DFT (PBEsol) predicts that trigonal Al₅As₃GaP₃ (space group P3m1, no. 156) (-2% (0001) biaxial strain) has a lowest optical phonon at the zone centre (negative if imaginary) of 46.82 cm⁻¹, a mean electronic relative permittivity of 9.258, a long-wavelength refractive index (mean over directions) of 3.043 and a birefringence (extraordinary less ordinary index) of 0.040.

DFT-LDA predicts that orthorhombic CuGa₄Ru (space group Pmmm, no. 47) (+0.75% (001) biaxial strain) has a longest distance from Cu to its first shell of neighbours of 2.545 Å and a strain normal to the (001) plane of -0.549 %.

DFT (PBE) gives orthorhombic CGeSn₂ (space group Pmn2₁, no. 31) (pressure: 1 GPa) a density of states within about 0.2 eV of the Fermi level of 0.088 states/eV per atom.

Experimentally, unstrained Nd2CuO4 (I4/mmm) has a volume of 13.53 Å³/atom (diffraction). MACE-MPA-0 (machine-learned potential) predicts that tetragonal neodymium cuprate (space group I4/mmm, no. 139) (uniaxial strain ε = +0.75% along [001]) has a volume of 14.0 Å³/atom.